DFT results

Calculations on a 2D form of 2H-PbI₂ (number of layers: 3) with HSE06@PBE yield a calculated band gap of 2.96 eV. Experimentally, bulk PbI2 (hexagonal, P-3m1) has a band gap of 2.32 eV (298 K).
Calculations on the (112̄0) surface of rhombohedral ordered HgS₀.₂Se₀.₈ (R3m, #160) (6.5 Å thick) with DFT-r2SCAN yield a calculated band gap of 0.97 eV.
Calculations on tetragonal ordered Mg₀.₅Zn₀.₅O (P4̄m2, #115) with HSE06@PBE yield a calculated band gap of 3.60 eV. In the lab, Mg0.5Zn0.5O (alloy, P63mc) shows a band gap of 4.5 eV (film).
With r²SCAN+SOC, we obtain for the (001) surface of rock-salt TlBr (Fm-3m) (10.2 Å film) a calculated band gap of 2.62 eV. When bulk TlBr (Pm-3m) is measured, the band gap is 2.68 eV.